Calculated properties

r2SCAN+D3(BJ)-ATM predicts that the (001) surface of thorium orthogermanate (No. 88) (11.5 Å film) has a theoretical band gap of 4.54 eV.
PBEsol gives the (10-10) surface of Re2C (P63/mmc) (7.4 Å film) a theoretical band gap of 0.00 eV.
When SnO2 (P42/mnm) is measured, the band gap is 3.5 eV (rutile). HSE06@PBE predicts that rutile stannic oxide has a theoretical band gap of 2.73 eV.
optB88-vdW gives the (110) surface of Ti$_4$AgCu (No. 123) (6.2 Å film) a theoretical band gap of 0.00 eV.
PBE gives the (110) surface of ScPdZnAl (No. 216) (4.5 Å film) a theoretical band gap of 0.00 eV.
PBE+D3 gives a freestanding sheet of Mg$_2$ZnCl$_6$ (No. 12) (1 layer) a theoretical band gap of 4.84 eV.
Measurements on bulk HfSiO4 (amorphous) find a band gap of 6.0 eV. HSE06@PBE predicts that the (100) surface of hafnium orthosilicate (No. 119) (3.7 Å film) has a theoretical band gap of 5.51 eV.
When WSSe (P3m1) is measured, the optical gap is 1.89 eV (film, 1 layer, 4 K, reflectance contrast and photoluminescence). HSE06@PBE gives a freestanding sheet of WSSe (No. 8) (2 layers) a theoretical band gap of 1.79 eV.
r2SCAN+rVV10 gives a (111) film of Fe3Ga (about 8 Å thick, with Ni for the outermost Fe) a theoretical band gap of 0.00 eV.
As measured, bulk HfO2 (phase not stated) has a band gap of 5.5 eV (approximate). PBE predicts that the (100) surface of ferroelectric orthorhombic hafnium dioxide (7.9 Å film) (remark: doubtful: the cells may differ in a second way, such as a distortion that only some of them made, so their differences needn't come from the stated change) has a theoretical band gap of 4.04 eV.
HSE06@PBE predicts that Au2WS4 (P-42m) has a theoretical band gap of 1.30 eV.
HSE06 gives the (11-20) face of Cs2TiPCl (P-6m2) (6.4 Å thick film) a theoretical band gap of 1.35 eV.
HSE06@PBE predicts that Pb$_3$As$_2$O$_8$ (No. 5) has a theoretical band gap of 4.59 eV.
HSEsol predicts that AlIn2GaTe2Se2 (C2) has a theoretical band gap of 0.00 eV.
In the lab, LiNbO3 (R3c) shows an optical gap of 3.78 eV (ferroelectric, direct, optical absorption). HSE06@PBE predicts that ferroelectric LN has a theoretical band gap of 5.45 eV.
Measurements on Te (P3121) find a band gap of 0.34 eV (at 10 K, by optical absorption, on a single crystal). LDA gives the (0001) surface of tellurium (No. 152) (10.0 Å film) a theoretical band gap of 0.00 eV.